r2SCAN gives Sr5Pt4 [Pnma] an E_form of -0.85 eV atom⁻¹.

r2SCAN+rVV10 predicts that SrFeC [P4/nmm] has a highest magnetic moment on any atom of 1.50 Bohr magnetons, a μ_0M of 0.00 T, an absolute spin polarisation at the Fermi level of 0.00 % and a ferromagnetic stabilization energy relative to the lowest competing magnetic order of -53 meV per magnetic atom.

r2SCAN+rVV10 predicts that Cs2CdSnTe4 [I-42m] has a bulk modulus of 19 GPa.

r2SCAN gives La2GdO3 [P-3m1] a highest magnetic moment on any atom of 6.89 Bohr magnetons, a μ_0M of 0.00 T, an absolute spin polarisation at the Fermi level of 0.00 % and a ferromagnetic stabilization energy relative to the lowest competing magnetic order of -12 meV per magnetic atom.

HSE06 with spin-orbit coupling predicts that Tl2SnSb2S6 [P-3] has a calculated E_gap of 1.70 eV.

r2SCAN gives Sc4AuAl3 [P4/mmm] a cell volume per atom of 19.3 Å³ per atom.

r2SCAN predicts that gamma′-TiCo3 has a calculated E_gap of 0.00 eV.

r2SCAN gives TiNi (titanium nickelide) [I4/mmm] a density of 6.60 g/cm^3, an energy relative to competing phases of 47 meV per atom, an atomization energy per atom of 5.02 eV atom⁻¹ and a DOS at the Fermi level of 1.02 per eV per atom. Measurements on TiNi (phase not stated) find a density of 6.4 g/cm³.

HSE06 predicts that KInSe2 [I-42d] has a cell volume per atom of 33.5 Å³ per atom. Measurements on KInSe2 (C2/c) find a volume of 31.17 Å³/atom (diffraction).

r2SCAN gives Ag3(SeO4)F [P-43m] a calculated E_gap of 0.67 eV.

r2SCAN+rVV10 gives CuZn2GaTe4 [I-42m] an E_form of -0.42 eV atom⁻¹.

r2SCAN predicts that La2CCl [R-3m] has a cell volume per atom of 23.7 Å³ per atom. Experiment gives it a volume of 23.54 Å³/atom (diffraction).

r2SCAN+rVV10 gives Cs3NbCl8 [P63mc] a density of 3.32 g/cm^3, an energy relative to competing phases of 46 meV per atom and an atomization energy per atom of 3.61 eV atom⁻¹.

r2SCAN+rVV10 predicts that the (110) surface of CaPbTe2 [P4/mmm] has a surface energy γ of 0.40 J m⁻².

r2SCAN+rVV10 gives Sm2Ru3Ge5 [Ibam] an E_form of -0.71 eV atom⁻¹.

r2SCAN+DMFT at 600 K with a fixed double counting, paramagnetic predicts that CoNi [R-3m] has a DMFT spectral gap in the paramagnetic state of 0.0 eV, a maximum instantaneous local moment along a single axis (DMFT) of 1.57 Bohr magnetons and a largest screened local moment along one axis from paramagnetic DMFT of 0.69 Bohr magnetons.